Bulk modulus, by material and method

rock-salt TaC: calculated: DFT (PBE) 326.6 GPa; HSE06 hybrid DFT 353.3 GPa; r2SCAN meta-GGA 340.7 GPa; DFT (PBEsol) 346.2 GPa; PBE0 355 GPa | expt.: 330 GPa; 283 GPa (rock salt, single crystal, from measured single-crystal elastic constants)
2H-MoS2 (P63/mmc): calculated: HSE06+D3 75 GPa; r²SCAN+D4 55 GPa; r²SCAN+rVV10 57.7 GPa | expt.: 53.4 GPa
Ir2P (Fm-3m): calculated: DFT (PBE) 279.9 GPa; r2SCAN meta-GGA 303 GPa; MACE-MPA-0 (machine-learned potential) 283.9 GPa; DFT-LDA 326.6 GPa; DFT (PBEsol) 307 GPa | expt.: 306 GPa (cubic anti-fluorite (CaF2-type), 300 K, synchrotron powder XRD in diamond anvil cell)
rock-salt CsH (Fm-3m): calculated: HSE06 hybrid DFT 9.77 GPa; PBE0 9.61 GPa; DFT (PBEsol) 10.2 GPa; r2SCAN meta-GGA 9.74 GPa; DFT (PBE) 9.08 GPa | expt.: 8 GPa (powder, high-pressure X-ray diffraction); 8.1 GPa (Equation of state fit to V(P) over 0-0.8 GPa)